Zr6C5O (space group C2/m), N substituting for C (site 1 of 3), 1 in 20 by PBEsol => density of states within about 0.4 eV of the Fermi energy 0.231 states/eV per atom
trigonal KRhSe2 (10-10) surface (space group P-3m1, #164), thickness t = 16.5 Å by HSE06 => calculated bandgap energy 1.4 eV
orthorhombic HfRuSi (space group Pnma, #62) by BLYP (remark: doubtful: it includes the strain energy of another functional's geometry) => ΔE_f -0.7 eV per atom
Hf2PtS3Se3, Bi_Se defect (site 1 of 3) in a sheet, sublattice concentration 1/9 by MACE-MPA-0+D3(BJ) (machine-learned potential) => energy of substitution 0.9 eV
rhombohedral Au3Sn3Bi (space group R-3, #148) by r2SCAN => a-axis lattice constant 8.242 angstrom, lattice constant c 18.85 angstrom, mass per unit volume 10.38 g/cm3, nearest-neighbor distance averaged over all atoms 2.790 angstrom, smallest interatomic separation 2.746 angstrom
orthorhombic Nb3WC4 (space group Fmm2, #42) by HSE06 (remark: doubtful: it includes the strain energy of another functional's geometry) => ΔE_f -0.2 eV per atom
rhombohedral Sc4RhNi2 (0001) surface (space group R-3m, #166), thickness t = 21.6 Å by PBEsol => WF 2.7 eV
triclinic ZnCdN12 (space group P1, #1) by r2SCAN (remark: doubtful) => harmonic mean of the directional hole effective masses 3.164 mₑ
monoclinic CaFeO2Cl (space group C2/m, #12) by r2SCAN => a-axis lattice constant 10.04 angstrom, b 3.824 angstrom, lattice constant c 8.774 angstrom, mass per unit volume 3.315 g/cm3, nearest-neighbor distance averaged over all atoms 2.166 angstrom, conventional unit-cell parameter β 103.8 ° [measured: a = 9.999, b = 3.828, c = 8.712 Å (re-evaluation of earlier diffraction data in C2/m, on the paper's own axes)]
Ti3Nb3Co7 (space group R3m), neutral Co vacancy (site 3 of 3), 52-atom cell by r2SCAN (remark: doubtful: two programs disagree under PBEsol) => net spin magnetisation per cell 27.23 Bohr magnetons
monoclinic RhNiSi3Ge (space group Pm, #6) by r2SCAN => mean atomic volume 15 A^3/atom
orthorhombic FeB4O7 (space group Cmcm, #63), Al_B defect (site 2 of 2), sublattice concentration 1/16 by r2SCANh (remark: doubtful) => calculated largest gap near E_F 2.600 eV
tetragonal Mg3In2Ge3N8 (space group P-4, #81), Zn_Mg defect (site 1 of 2), sublattice concentration 1/6 by r2SCAN-L => calculated largest gap near E_F 1.531 eV, calculated HOMO-LUMO gap 1.531 eV
tetragonal Ta3Mo2 (space group I4/mmm, #139) by N12 => density of states within about 0.2 eV of the Fermi energy 0.902 states/eV per atom
orthorhombic NiPtPd4Tl2 (space group Cmmm, #65) by r2SCAN => magnetization M 0.1 Bohr magnetons per atom
orthorhombic Zr4SnC2Sb (space group Amm2, #38) by WC => calculated bandgap energy 0.0 eV
monoclinic Ga3P2As (space group C2/m, #12) by DD-RSH-CAM => calculated largest gap near E_F 1.036 eV, calculated HOMO-LUMO gap 1.036 eV
SnGe4Si (space group Pm), neutral Si-on-Ge antisite (site 2 of 8), 24-atom cell by LDA => density of states within about 0.4 eV of the Fermi energy 0.078 states/eV per atom
trigonal InGa3P2As2 (space group P3m1, #156), neutral V_As defect (next to 4 Ga), 32-atom simulation cell by r2SCAN (remark: doubtful) => net spin magnetisation per cell 0.450 Bohr magnetons, largest local spin magnetic moment μ_spin 0.057 Bohr magnetons
TiRu2Ge, (110) film, about 8 Å thick, with Si for the outermost Ge by r2SCAN => WF 4.4 eV
trigonal VTa4NbC6 (space group P-3m1, #164), neutral antisite vanadium on the tantalum sublattice (site 1 of 2), pure-element reservoirs, 48-atom supercell by PBEsol => formation energy E_f 0.5 eV
monoclinic Li3Ba2NbN4 (001) surface (space group C2/c, #15), thickness t = 4.8 Å by r2SCAN+SOC => E_vac − E_CBM 0.8 eV
tetragonal PtS (platinous sulfide) (space group P4_2/m, #84), Co_Pt defect (site 3 of 3), 6.25% Co-doped by TM => calculated HOMO-LUMO gap 0.196 eV
tetragonal Fe2RhAu (100) surface (space group I4/mmm, #139), thickness t = 7.6 Å by PBEsol => density of states within about 0.2 eV of the Fermi energy 1.048 states/eV per atom, spin polarisation near the Fermi level -54.96 %, largest local spin magnetic moment μ_spin 3.041 Bohr magnetons
monoclinic YScFe2CGe2 (010) surface (space group Cm, #8), thickness t = 7.7 Å by PBEsol => magnetization M 0.2 Bohr magnetons per atom
orthorhombic SnSTe (space group Imma, #74), neutral V_Sn defect (6-fold site), pure-element reservoirs, 36-atom supercell by PET-OMat-S (machine-learned potential) => formation energy E_f 1.9 eV
orthorhombic SrCa3Ge2O8 (space group Amm2, #38) by r2SCAN => CBM effective mass 0.43 mₑ
Y3C, film with its surfaces parallel to the (11-20) planes, ~7 Å thick by PBEsol => density of states within about 0.2 eV of the Fermi energy 0.977 states/eV per atom
rhombohedral Hf2Ti3Al2C3 (space group R3m, #160), N_C defect (next to 6 Hf), sublattice concentration 1/12 by PBEsol => density of states within about 0.4 eV of the Fermi energy 0.333 states/eV per atom
tetragonal Sr2Ag (101) surface (space group I4/mcm, #140), thickness t = 13.2 Å by r2SCAN+SOC => density of states within about 0.2 eV of the Fermi energy 0.804 states/eV per atom
hexagonal Zr5TaC2N4 (space group P-6m2, #187), neutral V_C defect, pure-element reservoirs, 48-atom supercell by PBEsol => formation energy E_f 1.3 eV
triclinic Y2Nb2C3 (space group P-1, #2), neutral Nb_i defect, 35-atom simulation cell by HSE06 => density of states within about 0.4 eV of the Fermi energy 0.344 states/eV per atom